DFT results

At the LDA level, a (10-10) slab of PdMnGe [P-62m] (4.0-Å-thick slab) shows a work function of 4.81 eV. At the WC level, a (010) slab of orthorhombic indium monosulfide (5.3-Å-thick slab) shows a work function of 4.57 eV. According to GGA-PBE, a (010) slab of Pt4Pd2Ge3 [Amm2] (17.3-Å-thick slab) has a work function of 4.78 eV. At the GGA-PBEsol level, a (001)-oriented film of MoW2Si6 (~10 Å thick ({100} of the parent tetragonal lattice), outermost W replaced by Ta) shows a work function of 5.00 eV. According to LDA, the (10-10) surface of NiCoS2 [P-3m1] (8.7 Å film) has a work function of 5.55 eV. At the optB88-vdW level, the (100) surface of SnSb [I-4m2] (6.1 Å film) shows a work function of 3.99 eV. According to GGA-PBEsol, a (100)-oriented film of SnAg3 (slab thickness of about 7 Å) has a work function of 4.46 eV. According to GGA-PBE, a (110) slab of AlCoFe2 [P4/mmm] (3.8-Å-thick slab) has a work function of 4.33 eV. At the GGA-PBE level, an arsenic atom occupying a tellurium lattice site (next to 2 Bi and 1 Sb) in a sheet of BiSbTe3 (1 out of 12) shows a work function of 5.11 eV. According to r²SCAN, a (10-10) slab of dhcp aluminum (12.4-Å-thick slab) has a work function of 4.11 eV. Experiment gives Al (α-Al, fcc, Fm-3m) a work function of 4.28 eV. At the BLYP level, a (100) slab of titanium monosilicide (TiSi) [Cmmm] (10.9-Å-thick slab) shows a work function of 3.18 eV. According to r²SCAN+rVV10, a neutral bismuth-on-tellurium antisite defect (site 5 of 6) in a sheet of BiScSb2Te6 (cell size N_atoms = 20) (remark: doubtful) has a work function of 5.66 eV. According to AM05, the (10-11) surface of SnGe2 [P-3m1] (10.5 Å film, hydrogen-capped) has a work function of 4.02 eV. At the GGA-PBE level, a (11-20) slab of WC-type tantalum nitride (5.9-Å-thick slab) shows a work function of 4.41 eV. Experimentally, TaN (phase not stated) has a work function of 4.3 eV (film, approximate, gate metal). At the r²SCAN level, a two-dimensional (2D) nanosheet of niobium diselenide (NbSe2) [P6_3/mmc] (4-layer) shows a work function of 5.74 eV. Measurements on NbSe2 (P63/mmc) find a work function of 5.9 eV. At the LDA level, a (11-20) slab of AlB2-type vanadium diboride [P6/mmm] (4.5-Å-thick slab) shows a work function of 5.80 eV. In experiments on VB2 (P6/mmm), the work function is 3.88 eV (probably effective work function, type uncertain, thermionic emission). According to r²SCAN, the (001) surface of AgCu [P4/nmm] (14.3 Å film) has a work function of 4.33 eV. At the r²SCAN level, a two-dimensional (2D) nanosheet of palladium(II) bromide (PdBr2) [R-3m] (1 layer thick) shows a work function of 5.60 eV. According to GGA-PBE, a (101) slab of CuAu-type PtNi (8.7-Å-thick slab) has a work function of 5.30 eV. According to GGA-PBEsol, the (100) surface of ZrPtSi2 [Pmn21] (8.1 Å film) has a work function of 4.21 eV. At the GGA-PBE level, the (110) surface of WGeSi [I4mm] (9.2 Å film) shows a work function of 4.37 eV. According to rSCAN, a (100)-oriented film of tungsten phosphide (WP) (slab thickness of about 8 Å) has a work function of 5.07 eV. According to GGA-PBEsol, a (001) slab of CrB-type YbSi [Cmcm] (11.5-Å-thick slab) has a work function of 3.52 eV. At the LDA level, a (11-20) slab of layered MoLiO2 [R-3m] (4.1-Å-thick slab) shows a work function of 3.18 eV.